Sc2Si (P63/mmc), at the lattice parameters of Sc2Al / PBEsol (remark: without LO-TO splitting) / highest zone-center phonon frequency 271 cm-1
Mg2SiO4 (Fd-3m), +1.6% axial strain in the [001] direction / LAK / theoretical smallest direct gap 6.048 eV; vs measured: unstrained Mg2SiO4 (forsterite, Pnma): band gap 8.7 eV (300 K, normal-incidence specular reflectance)
CsCl-type RhIn / PBEsol / lattice constant a 3.185 Å / density 11.19 g/cm³ / mean distance to the nearest neighbour 2.759 Å; vs measured: a = 3.2 Å (CsCl type (B2))
Nb2B (P-3m1), at the lattice parameters of Nb2C / PBEsol / resistivity times mean free path, ρλ (in the basal plane) 8.375 10⁻¹⁶ Ω m² / resistivity times mean free path, ρλ (along c) 14.63 10⁻¹⁶ Ω m²
LaCu2 (P6/mmm), at 2.5 GPa / r²SCAN / resistivity times mean free path, ρλ (in the basal plane) 9.634 10⁻¹⁶ Ω m² / resistivity times mean free path, ρλ (along c) 15.32 10⁻¹⁶ Ω m²
IrS2 (P42/mnm) / PBEsol / volume 17 Å³/atom; vs measured: IrS2 (Pnma): volume 16.54 Å³/atom (diffraction)
SnZnS2 (P-4m2) / SCAN (remark: doubtful: it includes the strain energy of another functional's geometry) / formation energy -0.4 eV/atom
antifluorite Mg2Sn / r²SCAN / formation energy -0.3 eV/atom; vs measured: formation enthalpy -76.57 kJ/mol
K2S (Fm-3m) / PBEsol / volume 33 Å³/atom; vs measured: volume 33.65 Å³/atom (diffraction)
ScCuS2 (P3m1) / LDA / theoretical band gap 0.7 eV; vs measured: band gap 2.05 eV (powder, diffuse reflection spectroscopy)
ZrAgCuAl (P4mm), on the lattice of TiAgCuAl / PBE / density of states within about 0.2 eV of the Fermi level 0.634 states/eV per atom / mean Fermi velocity 4.484 10⁵ m/s
CaMg2Sb2 (P-3m1) / r²SCAN (remark: doubtful: it includes the strain energy of another functional's geometry) / formation energy -0.9 eV/atom